Computed values

According to MACE-MPA-0 (machine-learned potential), Ag₂SbS₃ (Imm2) has a bulk modulus of 36 GPa. At the DFT-r2SCAN level, AlGa₃N₂P₂ (P3m1) shows a density of 4.411 g/cm³, a mean distance to the nearest neighbour of 2.063 Å, a lattice constant a of 3.489 Å, a lattice constant c of 11.65 Å and a mean distance from the P site to its 4 nearest neighbours of 2.274 Å. At the N12 level, TaTl₂NaO₄ (Cm) shows a volume of 19.2 Å³/atom. According to DFT-r2SCAN, ScLaO₃ (P6₃/mmc) (remark: without LO-TO splitting) has a highest zone-center phonon frequency of 696 cm-1. At the MACE-MPA-0 (machine-learned potential) level, ZnTl2SnP4 (I-42m) shows a formation energy of 0.02 eV/atom. At the vdW-DF2 level, CoHfGe₂ (P4/nmm) shows a density of states within about 0.2 eV of the Fermi level of 0.507 states/eV per atom. At the PET-OMat-S (machine-learned potential) level, Ti₂GeN (P6₃/mmc) (remark: without LO-TO splitting) shows a highest zone-center phonon frequency of 572 cm-1. According to DFT-r2SCAN, ZnFeRuTa (F4̄3m) has a net magnetic moment of 0.24 μB/atom. According to OFR2, Zr3Ni (P4/mmm) has a formation energy of -0.20 eV/atom. According to TM, layered hexagonal MoMgN₂ (-2% uniaxial strain along [0001]) has an energy relative to the unstrained cell of 6.438 meV/atom and a uniaxial stress, positive in tension of -10.49 GPa. At the HISS level, Hg₂Mg₂SSe₃ (P3m1) shows a computed band gap of 1.35 eV. According to RS-DDH, Cs2Be2BrCl5 (Cm) has a computed band gap of 8.50 eV. At the DFT-PBEsol level, GaBAs2 (P3m1) (remark: doubtful: the gap is so narrow that the bands may be crossed or inverted) shows a computed smallest direct gap of 0.179 eV. According to r2SCAN+SOC, PdNb₂Si₂ (Immm) has a density of states within about 0.2 eV of the Fermi level of 0.304 states/eV per atom. According to PBEsol+D3(BJ), Ga₂Zn₂CaBa (P3̄m1) has a volume of 22.3 Å³/atom. At the DFT-HSE06 level, GaVO4 (I-4) (at 4 GPa) shows a computed band gap of 4.99 eV. According to DFT-r2SCAN, InAlSb2 (Pmmn) has a density of states within about 0.2 eV of the Fermi level of 0.366 states/eV per atom. At the PBEsol+D3(BJ)-ATM level, ScYNa₂Te₄ (P2/m) (remark: doubtful) shows a mean electron effective mass of 0.46 m_e. At the MS0 level, Ni₃La₂Ge (P6̄m2) shows a computed band gap of 0.00 eV. According to DFT-PBEsol, CuKS (P6̄m2) has an elastic constant C13 of 15.93 GPa, an elastic constant C33 of 62.96 GPa, an elastic constant C44 of 19.17 GPa, a Poisson's ratio (Hill average) of 0.249, a longitudinal speed of sound in a polycrystal of 4.959 km/s and a transverse speed of sound in a polycrystal of 2.867 km/s. At the PET-MAD-S 1.6 (machine-learned potential) level, CaSrNF (R3m) shows a lowest optical phonon at the zone centre (negative if imaginary) of 89.00 cm⁻¹. Experiment gives MnTe2 (pyrite, Pa-3) an ordered moment of 5 μB (for Mn). According to LDA (VWN), MnTe₂ (P6₃/mmc) (remark: not the ground state) has a density of states within about 0.2 eV of the Fermi level of 0.906 states/eV per atom, a spin polarisation near the Fermi level of -28.66 % and a largest spin moment on one atom of 3.202 μB. According to PET-OMat-S (machine-learned potential), Ga₂BaSiSe₆ (P1) has a formation energy of -0.89 eV/atom. Measurements on unstrained TaNO (P21/c) find a smallest direct gap of 2.67 eV (powder, optical). According to rVV10, β-TaNO (+0.8% biaxial strain in the (010) plane) has a computed smallest direct gap of 2.280 eV.